First-principles data

Calculations on cubic Co1 V1 [No. 221] with MS1 yield a volume per atom of 12.1 Å3/atom.

With DFT-PBEsol, we obtain for orthorhombic C6 Ti5 [No. 65] a calculated band gap of 0.00 eV.

Calculations on tetragonal Co2 Sn1 Ti1 [No. 123] (+0.5% isotropic strain within the (001) plane) with DFT (LDA) yield a density of states N(E) averaged over approximately EF ± 0.2 eV of 0.925 states/eV per atom, an average band velocity magnitude at EF of 1.878 10⁵ m/s, a spin polarization near EF of -20.63 % and a largest atomic spin magnetic moment of 0.641 μ_B. Experiment gives unstrained Co2 Sn1 Ti1 (Fm-3m) an ordered moment of 1.03 μB (for Co, Moment per Co).

With r2SCAN+D3(BJ), we obtain for monoclinic C3H3BrN2O3 [No. 11] (-0.5% isotropic strain within the (100) plane) an average electron effective mass of 4.69 m_0.

Calculations on monoclinic In2 Nb1 Ru8 Sc5 [No. 10] with DFT-HSE06 yield a density of states N(E) averaged over approximately EF ± 0.4 eV of 0.462 states/eV per atom.

Calculations on rhombohedral Cd1 Ga3 Ni4 [No. 166] with DFT-PBEsol yield a volume per atom of 12.6 Å3/atom.

Calculations on trigonal Al1 As3 Ga5 N3 [No. 156] (-2.4% isotropic strain within the (0001) plane) with DFT-HSE06 yield a calculated band gap of 0.00 eV.

Calculations on hexagonal Al3 Hf3 Ni1 Pt2 [No. 189] (+2.4% [0001] uniaxial strain, lateral dimensions fixed) with AM05+SOC yield a density of states N(E) averaged over approximately EF ± 0.2 eV of 0.369 states/eV per atom.

With DFT-r2SCAN, we obtain for hexagonal B1 Co6 Ge1 Si1 [No. 174] (in the ferromagnetic phase) (remark: doubtful) a heat of formation of -0.14 eV per atom.

Calculations on hexagonal Ge1 Ni1 Ti1 [No. 189] (under an applied pressure of 10 GPa) with N12 yield a volume per atom of 12.8 Å3/atom.

Calculations on triclinic Co4 Pt7 [No. 2] with DFT-r2SCAN yield a heat of formation of -0.11 eV per atom.

Calculations on Cs2KRbTe6 [Cm] with DFT (LDA) (remark: doubtful: it includes the strain energy of another functional's geometry) yield a heat of formation of -0.70 eV per atom.